Simulation summary

revPBE gives a sheet of WS2 (+1.5% biaxial strain in its plane) (remark: without LO-TO splitting) a highest-frequency Γ mode without LO–TO splitting of 411 cm-1.

PBE+D3(BJ) gives MoSeTe (R3m, rhombohedral) a ΔEf of -0.46 eV/atom.

GGA-PBEsol predicts that Nb2Ru4CuAl3 (Amm2, orthorhombic) (-0.8% biaxial strain in the (010) plane) has a calculated energy gap of 0.00 eV.

LDA predicts that CsPbF3 (I4/mcm, tetragonal) has a calculated energy gap of 2.99 eV.

AM05 predicts that GeHfO4 (P-6m2, hexagonal) has a calculated energy gap of 4.63 eV.

GGA-PBEsol predicts that ordered Sc0.6Ga0.4N (C2/m, monoclinic) has a harmonic mean of the directional hole effective masses of 0.477 m_e.

LDA predicts that O3-NaScO2 (R-3m, rhombohedral) has a V/N of 11.2 Å³ per atom. As measured, it has a volume of 11.77 Å³/atom (diffraction).

GGA-PBE predicts that bcc Ni has a crystal density of 8.892 g/cm³, an average nearest-neighbour interatomic distance of 2.424 Å, a cell length a of 2.799 Å and an average distance from the Ni site to its 8 nearest neighbors of 2.424 Å. Experimentally, Ni (Im-3m) has a = 2.82 Å (film, 3.5 nm, grazing-angle XRD). Experimentally, Ni (α) has a density of 8.9 g/cm³ (293 K).

PBE+D4 predicts that ordered Mg0.75Cd0.25F2 (Cmmm, orthorhombic) (+1.5% uniaxial strain along [100]) has a calculated energy gap of 4.97 eV.

GGA-PBEsol gives LaYGa2O6 (I-42m, tetragonal) a V/N of 11.2 Å³ per atom.

MACE-MPA-0 (machine-learned potential) predicts that InGaAsSb (Pmm2, orthorhombic) (on the lattice of InGaPSb) (remark: without LO-TO splitting) has a highest-frequency Γ mode without LO–TO splitting of 237 cm-1.

rigid-ion Morse (force field) predicts that ordered Mg0.5Zn0.5O (Pmc21, orthorhombic) (+3% uniaxial strain along [100]) (remark: without LO-TO splitting) has a highest-frequency Γ mode without LO–TO splitting of 634 cm-1.

GGA-PBE predicts that CoNi3Cu8 (Pm-3m, cubic) (-3.6% biaxial strain in the (110) plane) has a V/N of 13.5 Å³ per atom.

vdW-DF-C09 predicts that α-LiSiNO (-3.6% uniaxial strain along [010]) has a calculated energy gap of 5.52 eV.

GGA-PBE predicts that LaLuSc2O6 (P4/mmm) has a ΔEf of -3.14 eV/atom.

r²SCAN gives Ge3C (C2/m, monoclinic) (-1% biaxial strain in the (010) plane) a V/N of 16.6 Å³ per atom.

r2SCAN+SOC predicts that ordered Hf0.5Ti0.5Te2 (P-3m1, trigonal) (-1.5% uniaxial strain along [11-20]) has an electronic density of states near the Fermi level (within about 0.2 eV) of 0.354 states/eV per atom.

vdW-DF2 predicts that ScB7N8 (P-6m2, hexagonal) (remark: doubtful: it includes the strain energy of another functional's geometry) has a ΔEf of -0.55 eV/atom.

GGA-PBE gives Hf3SnO8 (Amm2) (+1.5% uniaxial strain along [001]) an energy relative to the unstrained structure of 1.559 meV per atom and a longitudinal stress in uniaxial tension (+) or compression (−) of 3.192 GPa.

MACE-MPA-0+D3(BJ) (machine-learned potential) gives ordered Mg0.75Cd0.25O (Pm-3m, cubic) (-1.5% biaxial strain in the (111) plane) a V/N of 10.4 Å³ per atom.

GGA-PBEsol predicts that ordered Ti0.25Zr0.75O2 (P-4m2, tetragonal) has a ΔEf of -3.38 eV/atom.

GGA-PBE predicts that a 2D form of WMoS2Te2 (remark: doubtful) has a valence band maximum below the vacuum level of 4.35 eV.

HSE06@PBE predicts that ZrPtS4 (P2/m) has a calculated minimum direct energy gap of 1.727 eV.

PET-OMAD-S (machine-learned potential) gives MgZnW2O8 (P2, monoclinic) (+0.5% uniaxial strain along [001]) a V/N of 11.0 Å³ per atom.